Simulation summary

## Ca$_{4}$Te$_{3}$S (Pm$\bar{3}$m)
DFT-PBEsol results
v$_{L}$ (polycrystal): 4.447 km/s
transverse wave speed c$_{T}$ in a polycrystalline solid: 2.609 km/s
Debye temperature derived from elastic moduli: 279.5 K

## lithium fluoride (LiF)
PET-OMAD-S (machine-learned potential) results
v$_{L}$ (polycrystal): 7.731 km/s
transverse wave speed c$_{T}$ in a polycrystalline solid: 4.575 km/s
Debye temperature derived from elastic moduli: 753.9 K
expt.: longitudinal speed of sound = 7.2 km/s (298 K), transverse speed of sound = 4.29 km/s (298 K), Debye temperature = 730 K (calorimetric, near 0 K, from T^3 law)

## rock-salt LiBr (Fm-3m), at 5 GPa
PET-OMAD-S (machine-learned potential) results
v$_{L}$ (polycrystal): 4.626 km/s
transverse wave speed c$_{T}$ in a polycrystalline solid: 2.552 km/s
Debye temperature derived from elastic moduli: 326.6 K
expt.: LiBr (Fm-3m) at ambient pressure: transverse speed of sound = 2.07 km/s (at 298 K); LiBr (rock salt, Fm-3m) at ambient pressure: longitudinal speed of sound = 3.624 km/s (295 K, Hill average of single-crystal elastic constants, ultrasonic pulse), Debye temperature = 246.8 K (from elastic constants)

## Cr (Im-3m)
PET-OMAD-S (machine-learned potential) results
v$_{L}$ (polycrystal): 6.903 km/s
transverse wave speed c$_{T}$ in a polycrystalline solid: 3.456 km/s
Debye temperature derived from elastic moduli: 517.4 K
expt.: longitudinal speed of sound = 6.608 km/s (polycrystal, 293 K), transverse speed of sound = 3.992 km/s (298 K, quasi-isotropic), Debye temperature = 630 K (low-temperature value)

## rock-salt MgS (Fm$\bar{3}$m), at 5 GPa
PET-OMAD-S (machine-learned potential) results
v$_{L}$ (polycrystal): 8.271 km/s
transverse wave speed c$_{T}$ in a polycrystalline solid: 4.804 km/s
Debye temperature derived from elastic moduli: 624.7 K

## MgAgAs-type TiPtGe, at 3 GPa
PET-OMAD-S (machine-learned potential) results
v$_{L}$ (polycrystal): 4.946 km/s
transverse wave speed c$_{T}$ in a polycrystalline solid: 2.421 km/s
Debye temperature derived from elastic moduli: 315.1 K

## intermetallic Sc$_{3}$Pt$_{2}$Au (P$\bar{3}$m1)
DFT-PBEsol results
v$_{L}$ (polycrystal): 4.158 km/s
transverse wave speed c$_{T}$ in a polycrystalline solid: 1.919 km/s
Debye temperature derived from elastic moduli: 246.2 K

## gallium arsenide (GaAs), (001)-plane biaxial strain: -1.5%
DFT-PBEsol results
v$_{L}$ (polycrystal): 4.976 km/s
transverse wave speed c$_{T}$ in a polycrystalline solid: 2.842 km/s
Debye temperature derived from elastic moduli: 333.9 K
expt.: unstrained GaAs (F-43m): longitudinal speed of sound = 5.24 km/s, transverse speed of sound = 3.35 km/s (single crystal, 300 K, piezoelectrically active shear mode), Debye temperature = 363 K (single crystal, 300 K, calorimetric)

## rock-salt CaTe (Fm$\bar{3}$m), (111)-plane biaxial strain: -3%
DFT-PBEsol results
v$_{L}$ (polycrystal): 4.245 km/s
transverse wave speed c$_{T}$ in a polycrystalline solid: 2.438 km/s
Debye temperature derived from elastic moduli: 259.3 K

## B$_{2}$NP (P$\bar{4}$m2), (001)-plane biaxial strain: -1.5%
DFT-PBEsol results
v$_{L}$ (polycrystal): 12.90 km/s
transverse wave speed c$_{T}$ in a polycrystalline solid: 8.168 km/s
Debye temperature derived from elastic moduli: 1319 K

## Li$_{8}$SeS$_{3}$ (Pm$\bar{3}$m)
DFT-PBEsol results
v$_{L}$ (polycrystal): 6.361 km/s
transverse wave speed c$_{T}$ in a polycrystalline solid: 3.945 km/s
Debye temperature derived from elastic moduli: 517.5 K

## rock-salt ZnTe
DFT-PBEsol results
v$_{L}$ (polycrystal): 3.759 km/s
transverse wave speed c$_{T}$ in a polycrystalline solid: 1.922 km/s
Debye temperature derived from elastic moduli: 226.5 K
expt.: ZnTe (F-43m): longitudinal speed of sound = 3.8 km/s (298 K), Debye temperature = 225.3 K (from elastic constants, ultrasonic elastic constants at low temperature)